DFT results

Within Boltzmann equation in r2SCAN, with Mg's mass set to 209, trirutile Bi₂MgO₆ (temperature: 300, grain: 50, mass of: Mg, mass: 209.0) is found to have a relative coherence contribution to the lattice thermal conductivity at room temperature (BTE, r2SCAN, one element's mass changed) of 2.08 %, a Γ_4ph/Γ_total of heat-carrying phonons at room temperature (r2SCAN, BTE, mass of one element changed) of 6.5 %, a Λ50 at room temperature (phonon BTE, r2SCAN, mass of one element changed) of 56.9 nm, a κL along a at room temperature (BTE, r2SCAN, one element's mass modified) of 12.60 W/m·K, a b-axis lattice thermal conductivity at room temperature (BTE, r2SCAN) with the atomic mass of one element changed of 12.60 W/m·K and a c-axis lattice thermal conductivity at room temperature from the Boltzmann transport equation in r2SCAN with the atomic mass of one element altered of 12.14 W/m·K.
In the lab, NaNbO3 (Pbcm) shows a smallest direct gap of 4.45 eV (295 K, spectroscopic ellipsometry) and a band gap of 3.4 eV (approximate typical value). In the lab, NaNbO3 (perovskite type) shows a density of 4.556 g/cm³ (X-ray cell volume). orthorhombic NaNbO₃ (Cmc2₁) was studied in r2SCANh, where its calculated lowest direct bandgap equals 4.19 eV, its calculated SOC-corrected band gap equals 4.12 eV, its theoretical density equals 4.63 g cm⁻³ and its energy relative to competing phases equals 75 meV atom⁻¹.
Within Meep, on r2SCAN, Zr3S4 (Cmmm) is found to have a 365 nm extinction ratio as a wire-grid polarizer of 9.3 dB and a wire-grid transmittance T at λ = 365 nm of 67 %.
Within HSE06 hybrid DFT, tetragonal ordered Ge₀.₂₅Si₀.₇₅C (I-42m) is found to have an atomic volume of 10.7 Å³ per atom.
trigonal In₂Pb (P-3m1) was studied in DFT (PBEsol), where its G-modulus equals 5 GPa and its Young's modulus equals 15 GPa.
Within Boltzmann equation in PET-MAD, on a structure that the potential relaxed and DFT didn't, Lu3AlB2TeO12 (R3) (temperature: 300) is found to have an off-diagonal fraction κOD/κL at room temperature (phonon Boltzmann transport, MLFF) of 3.30 %, a MLIP-BTE ratio of four-phonon to total scattering for heat-conducting modes at room temperature of 4.6 %, a phonon mean-free-path at a normalised accumulated thermal conductivity of 0.5 at room temperature (Peierls–Boltzmann equation, ML interatomic potential) of 46.3 nm, an a-axis lattice thermal conductivity at room temperature (BTE, machine-learned potential) of 7.56 W/m·K, a lattice thermal conductivity along the b axis at room temperature from the Boltzmann transport equation with a machine-learning potential of 7.56 W/m·K and a MLIP-based BTE lattice thermal conductivity along c at room temperature of 5.80 W/m·K.
a (101)-oriented tetragonal NiSc₂Tc surface (P4/mmm) was studied in r2SCAN meta-GGA, where its E_surf equals 1.61 J/m^2.
Within r2SCAN meta-GGA, a (110)-oriented monoclinic AlLa₂O₆Sc surface (P2₁/c) is found to have an E_surf of 1.42 J/m^2.
orthorhombic B₆LiSiZn (Cmce) was studied in DD-r2SCANH with spin-orbit coupling, where its DD-r²SCANH direct–fundamental gap difference Eg,dir − Eg equals 0.14 eV.
Within r2SCAN, from the Fermi surface, tetragonal AuZn₂ (I4/mmm) is found to have an average Drude plasma frequency of 8.69 eV.
Within r2SCAN+rVV10, LiWN2 (P63/mmc) is found to have a site magnetic moment (max.) of 0.16 μB, a μ_0M_s of 0.15 T, an abs((N_↑ − N_↓)/(N_↑ + N_↓)) at EF of 48 % and a magnetic energy difference ΔE = E_other − EFM (lowest-energy other order) of 8 meV per magnetic atom.
Within r2SCAN, for the best-conducting or the mean polarisation, tetragonal ISnY (P4/nmm) (remark: above a zero of ε1 at 1.33 eV that is too damped to count) is found to have a ħω_p of the lowest plasmon (most conductive polarisation or polarisation average) of 15.57 eV.